PrFe3Ni6As5 in Ama2 / DFT (PBE) / formation energy from the elements: -0.36 eV/atom
hexagonal CdTe, relaxed from Cmc2_1 / MACE-MPA-0 (machine-learned potential) / formation energy from the elements: -0.49 eV/atom; vs expt.: CdTe (F-43m): formation enthalpy -24.3 kcal/mol (298 K)
GaAlNP in P-6m2 / DFT (PBE) / formation energy from the elements: 0.06 eV/atom
Ca2Nb2O7 (calcium niobium oxide) in Cmc21 / SCAN (remark: doubtful: it includes the strain energy of another functional's geometry) / formation energy from the elements: -3.26 eV/atom; vs expt.: Ca2Nb2O7 (P21): formation enthalpy -3346 kJ/mol (298.15 K)
intermetallic HfMo in Cmmm / DFT (PBEsol) (remark: doubtful: it includes the strain energy of another functional's geometry) / formation energy from the elements: 0.10 eV/atom
Pb2ZrSnO6 (lead zirconium tin oxide) in P4mm / DFT-LDA (remark: doubtful: it includes the strain energy of another functional's geometry) / formation energy from the elements: -2.25 eV/atom
Pb2CuMgO4 (lead copper magnesium oxide) in P4/mmm / rev-vdW-DF2 (remark: doubtful: it includes the strain energy of another functional's geometry) / formation energy from the elements: -1.12 eV/atom
intermetallic Ni3Pd3Sn2 in Pmm2 / PET-OMat-S (machine-learned potential) / formation energy from the elements: -0.28 eV/atom
Ta3Co2NiB in Fd-3m / DFT (PBE) / formation energy from the elements: -0.27 eV/atom
KFeSSe in Cc / r2SCAN meta-GGA (remark: not the ground state; doubtful: it includes the strain energy of another functional's geometry) / formation energy from the elements: -0.85 eV/atom
ferroelectric LiNbO3 in R3c / LAK (remark: doubtful: it includes the strain energy of another functional's geometry) / formation energy from the elements: -2.92 eV/atom; vs expt.: formation enthalpy -1338 kJ/mol
AlGaP2Se8 in C2 / DFT (PBEsol) / formation energy from the elements: -0.26 eV/atom
Ga6P5As in P-4m2 / SevenNet-0 (machine-learned potential) / formation energy from the elements: -0.41 eV/atom
LaYAl2O6 (lanthanum yttrium aluminum oxide) in P4/mmm / revPBE (remark: doubtful: it includes the strain energy of another functional's geometry) / formation energy from the elements: -3.22 eV/atom
Cd2Hg2STe3 in Pm / DFT (PBEsol) / formation energy from the elements: -0.25 eV/atom
ScInN2 in R-3m / r2SCAN meta-GGA (remark: doubtful: it includes the strain energy of another functional's geometry) / formation energy from the elements: -1.05 eV/atom
SbBN2 in P-6m2 / SevenNet-0 (machine-learned potential) (remark: doubtful: it includes the strain energy of another functional's geometry) / formation energy from the elements: 0.94 eV/atom
K4P3Br3 in Cm / DFT (PBE) / formation energy from the elements: -0.94 eV/atom
BAlN2 in Cm / rSCAN / formation energy from the elements: -1.19 eV/atom
NiFe in Pm-3m / optB88-vdW (remark: doubtful: it includes the strain energy of another functional's geometry) / formation energy from the elements: 0.11 eV/atom
MgTaO3 in Pm-3m / DFT (PBEsol) / formation energy from the elements: -2.33 eV/atom
Ge3C2 in Imm2 / r²SCAN+rVV10 (remark: doubtful: it includes the strain energy of another functional's geometry) / formation energy from the elements: 0.75 eV/atom
Y2TaNbO8 (yttrium tantalum niobium oxide) in P2 / RPBE (remark: doubtful: it includes the strain energy of another functional's geometry) / formation energy from the elements: -3.24 eV/atom
PbCdTe2 (lead cadmium telluride) in P3m1 / DFT (PBEsol) / formation energy from the elements: -0.22 eV/atom